Computed values

Ge2BiSbSe5 (R3m) by hybrid DFT (HSE06) => calculated band gap 0.29 eV
Sr4SnS5 (R-3m) by DFT (PBEsol) => calculated band gap 1.71 eV
Ti2NbV2Fe (C2/m, no. 12), (100)-plane biaxial strain: -4.5% by hybrid DFT (HSE06) => calculated band gap 0.00 eV
YZn2Ga2 (I4/mmm, no. 139) by N12 => calculated band gap 0.00 eV
Cd2SiO4 (I-42d, no. 122) by DFT (r2SCAN) => calculated band gap 2.17 eV
Li3H2F (Immm, no. 71) by AK13 => calculated band gap 7.46 eV
A15 Nb3Ge (Pm-3n), +1.5% uniaxial strain along [110], other dimensions held by hybrid DFT (HSE06) => calculated band gap 0.00 eV [measured: unstrained Nb3Ge (Pm-3n): band gap = 0 eV (a metal, no gap)]
Ta3Cu2 (I4/mmm, no. 139) by HSE12s => calculated band gap 0.00 eV
Cs2AuGaH6 (Cm) by hybrid DFT (HSE06) (remark: doubtful: it relaxed to a cell whose proportions differ from the given one's by over 8%) => calculated band gap 4.79 eV
Zr6C5 (C2/m, no. 12), with the lattice vectors of Ti6C5 by hybrid DFT (HSE06) => calculated band gap 0.00 eV
quartz (SiO2) (P3_221, no. 154) by hybrid DFT (HSE06) => calculated band gap 7.81 eV [measured: band gap = 9.0 eV (quartz, approximate)]
InScCu2O2Te2 (P4mm), at 15 GPa by hybrid DFT (HSE06) => calculated band gap 0.00 eV
GaAlN2 (Cm) by hybrid DFT (HSE06) => calculated band gap 4.29 eV
Ba2LiAuAs2 (P-6m2, no. 187), (10-10)-plane biaxial strain: -2% by r²SCAN+rVV10 => calculated band gap 0.00 eV
GeBi4STe6 (P-3m1, no. 164) by hybrid DFT (HSE06) => calculated band gap 0.77 eV
In3GaSe3S (Cm, no. 8) by r²SCAN+D3(BJ) => calculated band gap 1.02 eV
PtAu2 (C2/m, no. 12), +1.2% uniaxial deformation along [100] by DFT (PBEsol) => calculated band gap 0.00 eV
MgZn3TeSe3 (Pm, no. 6), with the lattice vectors of CdZn3TeSe3 by hybrid DFT (HSE06) => calculated band gap 2.02 eV
Ga4P3Sb (I-42m) by hybrid DFT (HSE06) => calculated band gap 1.60 eV
CsHS (I4/m, no. 87) by hybrid DFT (HSE06) => calculated band gap 4.62 eV
SiGe (P-6m2, no. 187), (0001)-plane biaxial strain: -0.5% by OFR2 => calculated band gap 0.42 eV [measured: Si0.5Ge0.5 (alloy, amorphous): optical gap = 1.43 eV (film, hydrogenated a-Si,Ge:H, about 50 at.% Ge, magnetron sputtered, Tauc plot)]
TlIO3 (R3m, no. 160) by BEEF-vdW => calculated band gap 3.00 eV
TiCuCoAl (F-43m, no. 216), with the lattice vectors of TiIrCoAl by DFT (PBEsol) => calculated band gap 0.00 eV
InAl3P2Sb2 (Cm), +0.75% shear strain between [010] and [001] by DSH => calculated band gap 1.38 eV
GaTaO4 (Cmmm, no. 65), +2% uniaxial deformation along [100] by DD-r²SCANH => calculated band gap 4.05 eV [measured: unstrained GaTaO4 (P2/c): band gap = 4.61 eV (powder, diffuse reflectance)]
TaNbMo (Imma) by vdW-DF-C09 => calculated band gap 0.00 eV
BaGeF6 (R-3m, no. 166) by DFT-LDA => calculated band gap 5.77 eV
ScAuO2 (R-3m), +3% biaxial strain in the (0001) plane, other dimensions held by SCAN+rVV10 => calculated band gap 2.16 eV
Hf2SiAsTe2 (P-4m2, no. 115) by HSE06+D3(BJ) => calculated band gap 0.00 eV
PdAg2I6 (P-31m, no. 162) by PBEsol+DMFT => calculated band gap 0.00 eV
Mg2Zn3Se4Te (Imm2, no. 44), under an applied pressure of 2 GPa by TPSSh => calculated band gap 2.22 eV
TaNiB4 (Cmmm, no. 65) by DFT-LDA => calculated band gap 0.00 eV